Q: What does r²SCAN give for trigonal C$_{5}$Si$_{2}$Ta$_{2}$Ti [P3m1, trigonal] (P3m1 ordered phase, 20% dissimilar pairs)?
A: The density of states within about 0.4 eV of the Fermi energy is 0.309 states/eV per atom.

Task: estimate the r²SCAN+SOC result for orthorhombic Cu$_{3}$Ta$_{13}$ [Amm2, orthorhombic].
Answer: density of states within about 0.4 eV of the Fermi energy 0.891 states/eV per atom

Task: estimate the HSE result for orthorhombic Al$_{8}$CoCu$_{4}$Rh$_{3}$ [Imm2, orthorhombic].
Answer: density of states within about 0.4 eV of the Fermi energy 0.080 states/eV per atom

Task: estimate the r²SCAN result for tetragonal C$_{2}$Mn$_{6}$O [P4$_{2}$/mnm, tetragonal].
Answer: density of states within about 0.4 eV of the Fermi energy 0.462 states/eV per atom, spin polarization around the Fermi energy -7.75 % and maximum local spin moment 2.980 Bohr magnetons

Task: estimate the r²SCAN result for triclinic Mn$_{2}$Pd$_{3}$Pt$_{3}$ [P1, triclinic].
Answer: density of states within about 0.4 eV of the Fermi energy 0.758 states/eV per atom and maximum local spin moment 3.888 Bohr magnetons

Q: What does r²SCAN give for orthorhombic C$_{2}$Hf$_{7}$N$_{2}$Ti [Pmm2, orthorhombic]?
A: The density of states within about 0.4 eV of the Fermi energy is 0.446 states/eV per atom.

Q: What does GGA-PBEsol give for tetragonal Cd$_{3}$GaIn$_{4}$Zr$_{8}$ [I4/mmm, tetragonal]?
A: The density of states within about 0.4 eV of the Fermi energy is 0.734 states/eV per atom.

Q: What does TM give for tetragonal Al$_{3}$MnNi$_{2}$ [P4/mmm, tetragonal] (remark: doubtful)?
A: The density of states within about 0.4 eV of the Fermi energy is 0.461 states/eV per atom, the spin polarization around the Fermi energy is -5.87 % and the maximum local spin moment is 2.423 Bohr magnetons.

Q: What does BEEF-vdW give for monoclinic FeNi$_{8}$Pt$_{3}$ [P2/m, monoclinic] (+3% biaxial strain parallel to (100))?
A: The density of states within about 0.4 eV of the Fermi energy is 1.284 states/eV per atom, the spin polarization around the Fermi energy is -54.60 % and the maximum local spin moment is 2.958 Bohr magnetons.

Task: estimate the OFR2 result for orthorhombic GePt$_{2}$Sn [Fdd2, orthorhombic].
Answer: density of states within about 0.4 eV of the Fermi energy 0.409 states/eV per atom

Q: What does MS0 give for cubic F$_{6}$FeNb [Fm$\bar{3}$m, cubic] (collinear AFM, moments changing sign from one (311) plane to the next)?
A: The density of states within about 0.4 eV of the Fermi energy is 0.785 states/eV per atom and the maximum local spin moment is 3.613 Bohr magnetons.

Task: estimate the r²SCAN result for Fe5Pt6Pd [Cmmm] (no spin).
Answer: density of states within about 0.4 eV of the Fermi energy 1.712 states/eV per atom

Q: What does GGA-PBEsol give for Hg2SnSTeSe [Cmcm]?
A: The density of states within about 0.4 eV of the Fermi energy is 0.337 states/eV per atom.

Q: What does r²SCAN+D3(BJ) give for Sn [Cmcm] (-3% biaxial strain in the (001) plane)?
A: The density of states within about 0.4 eV of the Fermi energy is 0.060 states/eV per atom, the E(ε) − E(0) is 19.98 meV/atom and the ⟨σ$_{∥}$⟩ (tension positive) is -2.899 GPa.

Q: What does DFT-LDA give for Pd3Ni3GeSi5 [P4mm]?
A: The density of states within about 0.4 eV of the Fermi energy is 0.302 states/eV per atom.

Q: What does r²SCAN give for tetragonal Mg$_{3}$Pd$_{12}$W [P4/mmm, tetragonal] (at 3 GPa)?
A: The density of states within about 0.4 eV of the Fermi energy is 0.671 states/eV per atom.

Q: What does vdW-DF2 give for rhombohedral Si$_{7}$Sn [R$\bar{3}$m, rhombohedral] (keeping the GeSi$_{7}$ lattice)?
A: The density of states within about 0.4 eV of the Fermi energy is 0.155 states/eV per atom.

Q: What does GGA-PBEsol give for tetragonal CoCu$_{4}$ [P4$_{2}$/m, tetragonal] (keeping the PdCu$_{4}$ lattice)?
A: The density of states within about 0.4 eV of the Fermi energy is 0.770 states/eV per atom, the spin polarization around the Fermi energy is -57.75 % and the maximum local spin moment is 1.482 Bohr magnetons.

Task: estimate the GGA-PBEsol result for orthorhombic MoNb$_{11}$ [Cmmm, orthorhombic].
Answer: density of states within about 0.4 eV of the Fermi energy 1.295 states/eV per atom

Task: estimate the HISS+SOC result for monoclinic BiInSe$_{2}$ [Pm, monoclinic].
Answer: density of states within about 0.4 eV of the Fermi energy 0.212 states/eV per atom

Q: What does r²SCAN give for tetragonal Ba$_{2}$BiO$_{6}$Sc [P4/mmm, tetragonal] (P4/mmm ordered phase, 33% dissimilar pairs)?
A: The density of states within about 0.4 eV of the Fermi energy is 0.137 states/eV per atom and the ΔE relative to the Fm$\bar{3}$m configuration is 60.15 meV/atom.

Q: What does HSE give for TaMnNiRh [I-4m2] (remark: doubtful: it relaxed to a cell whose proportions differ from the given one's by over 8%)?
A: The density of states within about 0.4 eV of the Fermi energy is 0.344 states/eV per atom and the maximum local spin moment is 4.257 Bohr magnetons.

Q: What does r²SCAN give for rhombohedral CoMgNi$_{3}$O$_{8}$ [R$\bar{3}$m, rhombohedral] (-1.5% biaxial strain parallel to (11$\bar{2}$0))?
A: The density of states within about 0.4 eV of the Fermi energy is 0.636 states/eV per atom, the E(ε) − E(0) is 3.466 meV/atom and the ⟨σ$_{∥}$⟩ (tension positive) is -3.791 GPa.

Task: estimate the r²SCAN result for HfZr2TiTe8 [P2/m].
Answer: density of states within about 0.4 eV of the Fermi energy 0.325 states/eV per atom

Q: What does r²SCAN give for monoclinic Ag$_{2}$Li$_{7}$Mg$_{5}$Ni$_{4}$ [Cm, monoclinic] (-0.5% biaxial strain parallel to (001))?
A: The density of states within about 0.4 eV of the Fermi energy is 0.392 states/eV per atom, the E(ε) − E(0) is 0.258 meV/atom and the ⟨σ$_{∥}$⟩ (tension positive) is -0.537 GPa.

Q: What does GGA-PBEsol give for orthorhombic Co$_{4}$Ir$_{2}$TaV$_{3}$ [Pmc2$_{1}$, orthorhombic]?
A: The density of states within about 0.4 eV of the Fermi energy is 0.962 states/eV per atom.

As measured, GeLaMn (P4/nmm) has an ordered moment of 3.58 μB (for Mn, 2 K, neutron powder diffraction).
Q: What does r²SCAN give for orthorhombic GeLaMn [Pmmn, orthorhombic] (ferromagnetic alignment) (remark: doubtful: it relaxed to a cell whose proportions differ from the given one's by over 8%)?
A: The density of states within about 0.4 eV of the Fermi energy is 0.588 states/eV per atom, the spin polarization around the Fermi energy is -49.45 % and the maximum local spin moment is 3.946 Bohr magnetons.

Q: What does LDA+SOC give for orthorhombic Mn$_{3}$Ni$_{7}$PdPt [Pmmm, orthorhombic] (at 3 GPa)?
A: The density of states within about 0.4 eV of the Fermi energy is 1.198 states/eV per atom, the maximum local spin moment is 3.038 Bohr magnetons and the largest magnitude of the atomic orbital moment μ$_{L}$ is 0.033 Bohr magnetons.

Q: What does EV93 give for AgAuIn2Te8 [P-1]?
A: The density of states within about 0.4 eV of the Fermi energy is 0.502 states/eV per atom.

Task: estimate the r²SCAN result for monoclinic CuGaO$_{2}$ (copper(I) gallium oxide) [C2, monoclinic] (C2 ordered phase) (remark: doubtful: the average over energy may be far from the value at the Fermi level itself, and can even change the other way).
Answer: density of states within about 0.4 eV of the Fermi energy 0.291 states/eV per atom

Q: What does r²SCAN-L give for orthorhombic CaIn$_{6}$Ni$_{2}$Pd$_{2}$ [Amm2, orthorhombic]?
A: The density of states within about 0.4 eV of the Fermi energy is 0.418 states/eV per atom.

Q: What does r²SCAN give for monoclinic MgO$_{3}$Pd$_{2}$ [C2/m, monoclinic] (keeping the MgNi$_{2}$O$_{3}$ lattice)?
A: The density of states within about 0.4 eV of the Fermi energy is 0.662 states/eV per atom.